Simulation summary

[r2SCAN+U] LiMoF4 in #65: volume per atom = 12 Å3/atom
[r2SCAN] V3Os in #225, element: N: average binding energy of interstitial N = 1.44 eV atom⁻¹, volume increase of the N-filled structure relative to the unfilled host = 20.8 %, energy above the convex hull of competing phases when fully loaded with nitrogen = 257 meV/atom, unsigned volume change on nitrogen uptake, per atom taken up = 5.5 Å³, average binding energy of inserted N = 1.44 eV
[HSE06] Ni4Mn5F18 in P321: volume per atom = 12 Å3/atom
[PBE] PdSbSe in P213: crystal density = 7.70 g/cm3, energy relative to competing phases = -61 meV/atom, atomization energy per atom = 3.42 eV atom⁻¹, DOS at EF = 0.45 per eV per atom; vs lab value: density = 8.09 g/cm³ (milotaite, calculated from X-ray cell)
[r2SCAN] Ba5Mn2Te2F10 in R-3m: crystal density = 4.79 g/cm3, energy relative to competing phases = 34 meV/atom, atomization energy per atom = 4.97 eV atom⁻¹
[r2SCAN] LiBH4 in #82: magnetic moment per atom = 0.0 μ_B/atom
[r2SCAN+rVV10] Ba2CuO2Cl in #166: heat of formation = -2.4 eV atom⁻¹
[r2SCAN+rVV10] Bi3AlO6 in R3: volume per atom = 14 Å3/atom
[r2SCAN+rVV10] CsZn3AlSe5 in P2221: volume per atom = 25 Å3/atom
[r2SCAN] Mo2RuB2 in #127: magnetic moment per atom = 0.0 μ_B/atom
[r2SCAN+D4] NbTeSe in #51 (remark: the magnetic order is undecided): maximum on-site magnetic moment = 0.12 μB, μ0M = 0.03 T, absolute value of the spin polarization at EF = 17 %, energy advantage of parallel spin alignment over the best alternative arrangement = 1 meV per magnetic atom
[r2SCAN+D3] Ir2TeI4 in #2: crystal density = 7.81 g/cm3, energy relative to competing phases = 29 meV/atom
[r2SCAN] CsIn5S8 in #12: crystal density = 4.68 g/cm3, energy relative to competing phases = 1 meV/atom, atomization energy per atom = 3.49 eV atom⁻¹
[r2SCAN+D4] P2O2F4 in #2: volume per atom = 15 Å3/atom
[HSE06] hausmannite (Mn3O4): volume per atom = 11 Å3/atom; vs lab value: volume = 11.16 Å³/atom (diffraction)
[r2SCAN] Mn2OCl2 in Fdd2: volume per atom = 18 Å3/atom
[HSE06] LiBeAsO3 in P21: calculated minimum direct band gap = 6.08 eV, crystal density = 3.28 g/cm3, energy relative to competing phases = 57 meV/atom
[PBE] orthorhombic Co2P: volume per atom = 11 Å3/atom; vs lab value: volume = 10.92 Å³/atom (diffraction)
[r2SCAN] LaB3O6 in C2/c: bulk modulus B0 = 128 GPa
[r2SCAN] Ti2Al in #187: maximum on-site magnetic moment = 0.99 μB, μ0M = 0.20 T, absolute value of the spin polarization at EF = 47 %, energy advantage of parallel spin alignment over the best alternative arrangement = 26 meV per magnetic atom
[r2SCAN] PaNiPt2 in Cmcm: calculated electronic band gap = 0.0 eV
[PBE] CsAlTe2 in #5, spin-unpolarized: crystal density = 4.16 g/cm3, atomization energy per atom = 3.04 eV atom⁻¹
[r2SCAN] CaIrBe in Imma: magnetic moment per atom = 0.0 μ_B/atom
[r2SCAN] NdThOs3Si3 in #129, spin-unpolarized: shear modulus G = 72.1 GPa, tensile modulus = 182 GPa
[r2SCAN+rVV10] CsTlY2Te4 in P2/m: heat of formation = -1.4 eV atom⁻¹
[r2SCAN] RbCuHgF6 in #216: heat of formation = -2.0 eV atom⁻¹
[PBE] hcp Co: crystal density = 9.01 g/cm3, energy relative to competing phases = 0 meV/atom, atomization energy per atom = 5.02 eV atom⁻¹, DOS at EF = 0.86 per eV per atom; vs lab value: density = 8.85 g/cm³ (hcp, 298 K), cohesive energy = 424 kJ/mol (enthalpy of sublimation)
[r2SCAN+rVV10] Pb(OH)2 in #33: heat of formation = -1.1 eV atom⁻¹; vs lab value: Pb(OH)2 (phase not stated): formation enthalpy = -514.5 kJ/mol (298.15 K)
[PBEsol+U+V (U and V by linear response)] Mg4Ni2PtO8 in #139, element: Ni: Eg (PBEsol+U+V) = 3.42 eV
[HSE06] Li6BN3 in #166: calculated electronic band gap = 1.7 eV
[r2SCAN] RbPaSe3 in #221: heat of formation = -1.6 eV atom⁻¹
[PBEsol+DMFT at 600 K with a fixed double counting, paramagnetic] orthorhombic Fe3B in Pnma, double counting: fixed, kelvin: 600: DMFT gap in the paramagnetic phase = 0.0 eV, m*/m_band (DMFT) = 2.9, Sommerfeld coefficient γ per formula unit from DMFT = 65.9 mJ/(mol K²), largest long-lived local moment of the paramagnet along a single axis from dynamical mean-field theory = 1.6 μB, maximum DMFT instantaneous local moment √⟨m_z²⟩ = 2.26 μB